[r²SCAN] AsGa₄PSb₂ [Cm], sheared by +6.75% between the [001] and [010] axes (remark: doubtful: the k-mesh, or the interpolation on it, may be too coarse): average DOS within approximately ±0.2 eV of the Fermi level = 0.020 states/eV per atom
[r²SCAN] Cs₂F₆Tc [P3̄m1]: cell volume per atom = 18.6 A^3/atom; vs experimental value: volume 18.66 Å³/atom (200 K, diffraction)
[DD-RSH-CAM] Al₄AsGa₂P₅ [P3m1], -4.5% biaxial (0001) strain at constant perpendicular cell length: calculated Eg (direct) = 2.845 eV, median photon energy hν for optical transitions = 5.817 eV
[BEEF-vdW] Ge₃Sn₄ [P3̄m1] (remark: doubtful: it includes the strain energy of another functional's geometry): formation energy per atom = 0.21 eV/atom
[r2SCAN+D3(BJ)] Mo₃S₈Zr [Imm2], +2% biaxial (010) strain at constant perpendicular cell length: ⟨dNN⟩ = 2.441 Å, minimum distance from S to its nearest neighbors = 2.424 Å, distance from sulfur to the furthest atom in its first coordination sphere = 2.596 Å
[vdW-DF-cx] Cd₄SSe₂Te [Amm2]: cell volume per atom = 28.7 A^3/atom
[HSEsol] Br₆CdSn₂ [P3̄1m]: calculated VBM–CBM gap = 2.89 eV
[HSE] Li2SiSO6 [R3]: formation energy per atom = -1.87 eV/atom
[r²SCAN] B₄C₄La [P6̄m2], (0001) plane strained biaxially by -1.2%: lattice constant a = 5.331 Å, cell parameter along the c axis = 4.653 Å, ρ = 3.337 g/cm^3, ⟨dNN⟩ = 1.670 Å, minimum distance from C to its nearest neighbors = 1.516 Å, distance from carbon to the furthest atom in its first coordination sphere = 1.548 Å
[r²SCAN] AgNb₃Ru₄ [I4/mmm]: average DOS within approximately ±0.2 eV of the Fermi level = 0.335 states/eV per atom
[TASK] Se₃TeTi₂ [P6̄m2], constrained to the Mo₂Se₃Te lattice: average DOS within approximately ±0.4 eV of the Fermi level = 0.522 states/eV per atom
[SevenNet-0 (machine-learned potential)] Se₂Si [Pa3̄] (remark: doubtful: it includes the strain energy of another functional's geometry): structural energy difference relative to the P21/c form = 492.6 meV per atom